Crystal	Symmetry	expt.	Functional	Result
Zr5GeSb3	No. 193	-	PBEsol + spin-orbit coupling	ρ (I ∥ a) at 300 K 79 μΩ·cm; electrical resistivity along the c axis at 300 K 44 μΩ·cm
La3NiPt2In3	No. 189	-	r2SCAN meta-GGA	ρ (I ∥ a) at 300 K 110 μΩ·cm; electrical resistivity along the c axis at 300 K 52 μΩ·cm
LaCuGa3	I4mm	-	r2SCAN meta-GGA	ρ (I ∥ a) at 300 K 17 μΩ·cm; electrical resistivity along the c axis at 300 K 29 μΩ·cm
YIrSi3	I4mm	-	r2SCAN meta-GGA	ρ (I ∥ a) at 300 K 26 μΩ·cm; electrical resistivity along the c axis at 300 K 24 μΩ·cm
Pt2Sn3	P63/mmc	-	PBEsol + spin-orbit coupling	ρ (I ∥ a) at 300 K 14 μΩ·cm; electrical resistivity along the c axis at 300 K 47 μΩ·cm
YAlGe	Cmcm	-	r2SCAN meta-GGA	ρ (I ∥ a) at 300 K 14 μΩ·cm; electrical resistivity along the b axis at 300 K 28 μΩ·cm; electrical resistivity along the c axis at 300 K 17 μΩ·cm
Ti2SnC MAX phase	P63/mmc	-	r2SCAN meta-GGA	ρ (I ∥ a) at 300 K 11 μΩ·cm; electrical resistivity along the c axis at 300 K 28 μΩ·cm
TbIr3B2	No. 191	-	r2SCAN meta-GGA	ρ (I ∥ a) at 300 K 75 μΩ·cm; electrical resistivity along the c axis at 300 K 27 μΩ·cm
Ba3Al2Sn2	No. 71	-	r2SCAN meta-GGA	ρ (I ∥ a) at 300 K 52 μΩ·cm; electrical resistivity along the b axis at 300 K 93 μΩ·cm; electrical resistivity along the c axis at 300 K 780 μΩ·cm
ScZr2	No. 63	-	r2SCAN meta-GGA	ρ (I ∥ a) at 300 K 50 μΩ·cm; electrical resistivity along the b axis at 300 K 53 μΩ·cm; electrical resistivity along the c axis at 300 K 56 μΩ·cm
Ti3N	No. 167	-	r2SCAN meta-GGA	ρ (I ∥ a) at 300 K 110 μΩ·cm; electrical resistivity along the c axis at 300 K 54 μΩ·cm
nickel digermanide	No. 64	-	r2SCAN meta-GGA	ρ (I ∥ a) at 300 K 32 μΩ·cm; electrical resistivity along the b axis at 300 K 14 μΩ·cm; electrical resistivity along the c axis at 300 K 14 μΩ·cm
CrB-type ThRh	-	-	PBEsol + spin-orbit coupling	ρ (I ∥ a) at 300 K 15 μΩ·cm; electrical resistivity along the b axis at 300 K 24 μΩ·cm; electrical resistivity along the c axis at 300 K 13 μΩ·cm
Ho2NiAs2	No. 194	-	r2SCAN meta-GGA	ρ (I ∥ a) at 300 K 54 μΩ·cm; electrical resistivity along the c axis at 300 K 130 μΩ·cm
Sc3Sb2Te	No. 71	-	PBEsol + spin-orbit coupling	ρ (I ∥ a) at 300 K 21 μΩ·cm; electrical resistivity along the b axis at 300 K 20 μΩ·cm; electrical resistivity along the c axis at 300 K 21 μΩ·cm
potassium graphitide	No. 70	resistivity = 9.09 μΩ cm (stage 1 graphite intercalation compound, in the basal plane), resistivity = 515 μΩ cm (along c, conductivity, first-stage graphite intercalation compound)	r2SCAN meta-GGA	ρ (I ∥ a) at 300 K 7.1 μΩ·cm; electrical resistivity along the b axis at 300 K 7.2 μΩ·cm; electrical resistivity along the c axis at 300 K 240 μΩ·cm
Sc2SiS	No. 63	-	r2SCAN meta-GGA	ρ (I ∥ a) at 300 K 48 μΩ·cm; electrical resistivity along the b axis at 300 K 49 μΩ·cm; electrical resistivity along the c axis at 300 K 28 μΩ·cm
TbCoSi3	I4mm	-	r2SCAN meta-GGA	ρ (I ∥ a) at 300 K 20 μΩ·cm; electrical resistivity along the c axis at 300 K 27 μΩ·cm
Hf2NbTe2	No. 139	-	r2SCAN meta-GGA	ρ (I ∥ a) at 300 K 28 μΩ·cm; electrical resistivity along the c axis at 300 K 190 μΩ·cm
ZrZn2Ge2	No. 63	-	r2SCAN meta-GGA	ρ (I ∥ a) at 300 K 28 μΩ·cm; electrical resistivity along the b axis at 300 K 65 μΩ·cm; electrical resistivity along the c axis at 300 K 28 μΩ·cm
rhodium monoarsenide	No. 62	-	r2SCAN meta-GGA	ρ (I ∥ a) at 300 K 96 μΩ·cm; electrical resistivity along the b axis at 300 K 50 μΩ·cm; electrical resistivity along the c axis at 300 K 41 μΩ·cm
BaAuAl2	No. 63	-	r2SCAN meta-GGA	ρ (I ∥ a) at 300 K 20 μΩ·cm; electrical resistivity along the b axis at 300 K 54 μΩ·cm; electrical resistivity along the c axis at 300 K 22 μΩ·cm
Zr2InN	No. 166	-	r2SCAN meta-GGA	ρ (I ∥ a) at 300 K 30 μΩ·cm; electrical resistivity along the c axis at 300 K 34 μΩ·cm
Rh3Zn2Sn	No. 164	-	r2SCAN meta-GGA	ρ (I ∥ a) at 300 K 4.2 μΩ·cm; electrical resistivity along the c axis at 300 K 6.0 μΩ·cm
TiTa5Ir2	P-4m2	-	r2SCAN meta-GGA	ρ (I ∥ a) at 300 K 25 μΩ·cm; electrical resistivity along the c axis at 300 K 22 μΩ·cm
PdTeI	No. 131	-	PBEsol + spin-orbit coupling	ρ (I ∥ a) at 300 K 280 μΩ·cm; electrical resistivity along the c axis at 300 K 17 μΩ·cm
D019 MoRh3	No. 194	-	r2SCAN meta-GGA	ρ (I ∥ a) at 300 K 20 μΩ·cm; electrical resistivity along the c axis at 300 K 19 μΩ·cm
LaPt2Zn2	I4/mmm	-	PBEsol + spin-orbit coupling	ρ (I ∥ a) at 300 K 23 μΩ·cm; electrical resistivity along the c axis at 300 K 30 μΩ·cm
AgTi3S6	No. 163	-	r2SCAN meta-GGA	ρ (I ∥ a) at 300 K 76 μΩ·cm; electrical resistivity along the c axis at 300 K 270 μΩ·cm
CaFe4Al8	No. 139	-	DFT (PBEsol)	ρ (I ∥ a) at 300 K 19 μΩ·cm; electrical resistivity along the c axis at 300 K 37 μΩ·cm
niobium monophosphide	No. 187	NbP (I41md): resistivity = 73 μΩ cm (300 K); NbP (non-centrosymmetric tetragonal, I41md): resistivity = 33 μΩ cm (single crystal, 300 K, electrical transport)	r2SCAN meta-GGA	ρ (I ∥ a) at 300 K 32 μΩ·cm; electrical resistivity along the c axis at 300 K 14 μΩ·cm
HfMn2Si2	I4/mmm	-	DFT (PBEsol)	ρ (I ∥ a) at 300 K 20 μΩ·cm; electrical resistivity along the c axis at 300 K 10 μΩ·cm